[optB88-vdW] double perovskite Cs2AgInBr6 in Fm-3m: shear modulus (VRH average) = 10.35 GPa, Hill-averaged Young's modulus = 27.46 GPa, C11 = 42.46 GPa, C12 = 18.32 GPa, C44 = 9.34 GPa, VRH Poisson's ratio = 0.327
[MACE-MPA-0 (machine-learned potential)] Ag1 Zr3 in Pm-3m: volume = 21.3 Å³/atom [observed: Ag1 Zr3 (P4/mmm): volume = 20.78 Å³/atom (diffraction)]
[DFT (PBEsol)] Co2 O4 Pt1 Sn1 in C2/m: DOS within ~0.2 eV of E_F = 0.269 states/eV per atom
[HSE06@PBE] Hf2 Lu1 Na1 O6 in Pmm2: calculated bandgap = 4.75 eV
[PBE0@PBE] HfZrSe4 in C2/m, +2.25% shear strain between [010] and [001] (remark: doubtful: the step to a band edge, which was taken from another method's bands, may not hold here): calculated bandgap = 1.43 eV
[r2SCAN meta-GGA] Co1 Ge1 in Pm-3m: DOS within ~0.2 eV of E_F = 0.283 states/eV per atom, average electron speed at the Fermi level = 7.726 10⁵ m/s, near-E_F spin polarization = 27.13 %, max. atomic spin moment m_s = 0.992 μB
[DFT (PBEsol)] Ni in Fm-3m, -0.8% uniaxial strain along [001]: total magnetic moment per atom = 0.62 Bohr magnetons per atom [observed: unstrained Ni (fcc, Fm-3m): saturation moment per atom = 0.6 μB]
[PET-OMat-S (machine-learned potential)] Mo1 Ru6 W1 in P-6m2, +1% biaxial strain in the (0001) plane: volume = 14.5 Å³/atom
[DFT-LDA] Hf2 S2 Se1 Te1 in P3m1, on the lattice of Mo2S2SeTe: DOS within ~0.2 eV of E_F = 0.597 states/eV per atom
[DFT (PBE)] bcc Li: density ρ = 0.567 g cm⁻³, mean nearest-neighbour distance = 2.978 Å, unit cell dimension a = 3.439 Å, mean distance d_avg of the 8 nearest atoms from the Li site = 2.978 Å [observed: density = 0.53 g/cm³ (bcc, 293 K), a = 3.5 Å (bcc, 298 K)]
[MACE-MPA-0+D3(BJ) (machine-learned potential)] I8 Nb1 Ti1 in C2: lowest Γ-point phonon frequency excluding acoustic modes (imaginary reported as negative) = 27.85 cm-1
[MACE-MPA-0 (machine-learned potential)] Cd5 S1 Se6 Zn2 in R3m, +4.5% biaxial strain in the (10-10) plane: energy relative to the unstrained structure = 23.74 meV per atom, direction-averaged in-plane stress σ_ip (positive for tension) = 3.026 GPa